Task: estimate the HSE result for the (100) surface of Cs3AuGe4 (space group Pmmn) (14.2 Å film).
Answer: ionization potential 2.73 eV

Task: estimate the r²SCAN+SOC result for the (11-20) surface of KIrF6 (space group R-3m) (3.8 Å film).
Answer: ionization potential 7.16 eV

Q: What does HISS give for trigonal lithium hexafluorozirconate(10-10) surface (d_slab = 12.9 Å)?
A: The ionization potential is 11.39 eV.

Task: estimate the HSE result for antifluorite potassium polonide(111) surface (d_slab = 19.1 Å).
Answer: ionization potential 3.91 eV

Q: What does r²SCAN+D4 give for Ca2MgO3(001) surface (space group Immm, #71) (d_slab = 19.5 Å)?
A: The ionization potential is 3.44 eV.

Task: estimate the HSE03 result for a (110) slab of radium telluride (~13 Å thick).
Answer: ionization potential 4.09 eV

Q: What does r²SCAN+D4 give for Ca2BN2F(001) surface (space group Pnma, #62) (d_slab = 9.9 Å)?
A: The ionization potential is 4.49 eV.

Q: What does r²SCAN+D3(BJ)-ATM give for CaYSe2F(100) surface (space group P4/nmm, #129) (d_slab = 5.9 Å) (remark: doubtful: the cell's symmetry or starting geometry may have kept it from a lower structure)?
A: The ionization potential is 4.75 eV.

Q: What does HSE give for W2RuSe4(010) surface (space group P-1, #2) (d_slab = 13.2 Å)?
A: The ionization potential is 5.32 eV.

Q: What does GGA-PBEsol give for the (11-20) surface of InAl3N4 (space group R3m) (6.4 Å film)?
A: The ionization potential is 5.45 eV.

Task: estimate the HISS result for the (100) surface of Ga2Al3Sb5 (space group I-4m2) (4.3 Å film).
Answer: ionization potential 5.68 eV

Q: What does HSE give for La3BiSe2(10-10) surface (space group P-3m1, #164) (d_slab = 3.8 Å)?
A: The ionization potential is 4.26 eV.

Q: What does HISS+SOC give for the (11-20) surface of Ga3AlPAs3 (space group P3m1) (5.9 Å film)?
A: The ionization potential is 6.11 eV.

Task: estimate the HISS result for a (100) slab of CuAsSe2 (~8 Å thick, indexed on the ordered crystal's axes, outermost As replaced by Sb).
Answer: ionization potential 5.30 eV

Q: What does r²SCAN give for a (11-20) slab of FrLuSe2 (~8 Å thick, indexed on the ordered crystal's axes, outermost Fr replaced by Tl)?
A: The ionization potential is 5.18 eV.

Task: estimate the GGA-PBEsol result for RbCeSe2(11-20) surface (space group R-3m, #166) (d_slab = 4.3 Å).
Answer: ionization potential 2.86 eV

Task: estimate the HSEsol result for SrMgSn(010) surface (space group Pnma, #62) (d_slab = 7.3 Å).
Answer: ionization potential 3.67 eV

Task: estimate the rSCAN result for the (11-20) surface of CuH (space group P63mc) (5.7 Å film).
Answer: ionization potential 4.44 eV

Q: What does optB88-vdW give for Ca2PF(010) surface (space group Pmmn, #59) (d_slab = 10.6 Å)?
A: The ionization potential is 1.83 eV.

Q: What does rVV10 give for a sheet of HfTeSe4 (space group P2/m) (4 layers)?
A: The ionization potential is 5.73 eV.

Q: What does HSE give for a (100) slab of K2MgGeSe4 (~12 Å thick, indexed on the ordered crystal's axes, outermost Se replaced by Te)?
A: The ionization potential is 6.28 eV.

Q: What does HISS give for the (001) surface of Ba3SiO (space group Pnma) (14.8 Å film)?
A: The ionization potential is 1.76 eV.

Q: What does HISS give for the (010) surface of Ca6S5 (space group C2/m) (6.0 Å film)?
A: The ionization potential is 3.67 eV.

Task: estimate the HSEsol result for Fe2Nb2O7(010) surface (space group C2/m, #12) (d_slab = 8.1 Å) (remark: doubtful: this k-mesh is coarse for a metal).
Answer: ionization potential 6.13 eV

Q: What does r²SCAN give for AcOH(110) surface (space group F-43m, #216) (d_slab = 4.1 Å)?
A: The ionization potential is 4.39 eV.

Task: estimate the r²SCAN result for FrZnBi(11-20) surface (space group P-6m2, #187) (d_slab = 11.7 Å).
Answer: ionization potential 3.45 eV

Experimentally, SnSe (orthorhombic (GeS-type, Pnma)) has an ionisation energy of 4.92 eV ((100) face, XPS secondary cut-off).
Q: What does HSE give for the (100) surface of SnSe (space group I4/m) (11.4 Å film)?
A: The ionization potential is 5.40 eV.

Task: estimate the rVV10 result for a sheet of GaSF (space group Pnnm) (1 layer).
Answer: ionization potential 8.50 eV

Task: estimate the SOGGA result for RbMgSbBr6(11-20) surface (space group P312, #149) (d_slab = 14.1 Å).
Answer: ionization potential 6.60 eV

Task: estimate the LDA result for a neutral Al antisite on the Ga site (Al_Ga) in a sheet of GaAlSe3 (calculated in a cell of 30 atoms) (remark: doubtful).
Answer: ionization potential 6.32 eV

Task: estimate the PBEsol+U result for MgZn2S3(100) surface (space group Cmc21, #36) (d_slab = 11.6 Å).
Answer: ionization potential 6.58 eV

Task: estimate the HSE result for ordered In0.5Al0.5Se(010) surface (space group P-1, #2) (d_slab = 10.1 Å).
Answer: ionization potential 5.37 eV